Formula; Symmetry; System; experiment; Functional; Remark; Result
monoclinic calcium ferrate(IV); -; (010)-oriented surface; -; r2SCAN; -; work function φ 5.8 eV
LuZnBe(PO₄)F₄; I4̄m2, No. 119; -; -; r2SCAN; -; atomic volume 11 Å^3/atom
Pb₆S₅; C2/m, No. 12; (021)-oriented surface; -; r2SCAN+rVV10; -; surface formation energy 0.4 J/m2
Nb₃Cu₂Pb₂; P4/mmm, No. 123; -; -; r2SCAN; -; "D_calc 9.46 g/cm3; decomposition energy ΔE_d (compound minus competing phases) 110 meV/atom; cohesive energy (E_coh) 4.58 eV/atom; DOS(E_F) 0.55 per eV per atom"
RhPt₂; Cmcm, No. 63; -; -; r2SCAN+rVV10; -; atomic volume 15 Å^3/atom
W₄Si₈O₂₇; P4, No. 75; -; -; r2SCAN; the magnetic order is undecided; "largest atom-resolved magnetic moment 0.40 μ_B; saturation magnetic polarisation J_s 0.04 T; min(E_non-FM) − E_FM 0.0 meV per magnetic atom"
BaBe₂N₂; I4/mcm, No. 140; -; -; HSE06; -; "calculated minimum vertical gap between the valence and conduction bands 2.38 eV; calculated E_g (with SOC) 2.32 eV"
KBa5Sc4Sn4; P4/mmm; -; -; r2SCAN+rVV10; -; "G 12 GPa; Young's modulus E 30 GPa"
ScFePd₂; I4/mmm, No. 139; -; -; r2SCAN; the magnetic order is undecided; total magnetic moment per atom 0.8 μB/atom
K₂Si₄O₉ (potassium tetrasilicate); P4̄2₁m, No. 113; -; -; r2SCAN+rVV10; -; total magnetic moment per atom 0.0 μB/atom
ordered Bi₂Te₁.₅S₁.₅; R3m, No. 160; -; Bi2Te1.5S1.5 (alloy, R-3m): band gap 0.2 eV (ARPES at 10-80 K); HSE06+D3; -; "calculated minimum vertical gap between the valence and conduction bands 0.56 eV; calculated E_g (with SOC) 0.10 eV; D_calc 7.72 g/cm3; decomposition energy ΔE_d (compound minus competing phases) 15 meV/atom"
ErCoSi; Pnma, No. 62; -; -; r2SCAN; -; bulk modulus 108 GPa
Sc₇Ga(AsO₄)₈; C2/m, No. 12; -; -; r2SCAN; -; E_f -2.3 eV/atom
Ni₈O₇; P3̄m1, No. 164; -; -; r2SCAN; -; E_f -1.0 eV/atom
BeCo₃₅O₃₆; Pm, No. 6; -; -; r2SCAN+U; -; E_f -1.3 eV/atom
ScHfN₂; P4/nmm, No. 129; -; -; r2SCAN; -; "D_calc 9.10 g/cm3; decomposition energy ΔE_d (compound minus competing phases) 43 meV/atom; cohesive energy (E_coh) 7.06 eV/atom; DOS(E_F) 0.20 per eV per atom"
Na₂CaSi; F4̄3m, No. 216; -; -; r2SCAN; -; calculated E_g 0.5 eV
Y₂CdGa₃Ge; P2₁/m, No. 11; -; -; r2SCAN; -; E_f -0.6 eV/atom
TlGa₃(BO₃)₄; P2/c, No. 13; -; -; r2SCAN+rVV10, averaged at 300 K; -; mean hole effective mass m_h* 2.35 mₑ
RuPd₂Al₂Pb; P4/mmm, No. 123; -; -; r2SCAN; -; total magnetic moment per atom 0.0 μB/atom
Zn₂BeWN₄; I4̄, No. 82; (110)-oriented surface; -; r2SCAN; -; surface formation energy 1.8 J/m2
CsRb3V4F12; P63/mmc; -; -; r2SCAN+U; -; bulk modulus 62 GPa
Lu2NiSb2; R3m; -; -; r2SCAN; -; "D_calc 9.23 g/cm3; decomposition energy ΔE_d (compound minus competing phases) 31 meV/atom; cohesive energy (E_coh) 4.71 eV/atom; DOS(E_F) 0.14 per eV per atom"
NiHfO₃; R3̄, No. 148; V_O⁰ center, O-rich; -; r2SCAN+U; -; E_form 6.5 eV
IrS₂ (iridium(IV) sulfide); P1̄, No. 2; -; IrS2 (Pnma): formation enthalpy -138 kJ/mol; r2SCAN; -; E_f -0.4 eV/atom
CsPt50; I4/m; -; -; PBEsol; -; calculated E_g 0.0 eV
kagome Fe₃Sn₂; -; -; -; r2SCAN; -; E_f 0.1 eV/atom
K₃PtO₄; P2/c, No. 13; -; -; r2SCAN; -; "largest atom-resolved magnetic moment 0.31 μ_B; saturation magnetic polarisation J_s 0.00 T; min(E_non-FM) − E_FM -7.9 meV per magnetic atom"
BaIn₂SiSe₂S₄; P1, No. 1; -; -; HSE06+D3; -; atomic volume 25 Å^3/atom
Ti₂CuZnSi₂; Pmn2₁, No. 31; -; -; r2SCAN; -; atomic volume 14 Å^3/atom
ordered ScHf₀.₅Ti₀.₅Ir₂; Pm, No. 6; -; -; r2SCAN; -; "G 80 GPa; Young's modulus E 212 GPa"
Bi₂SiO₄; Ccce, No. 68; V_Bi⁰ center, Bi-rich; -; r2SCAN+rVV10; -; E_form 1.4 eV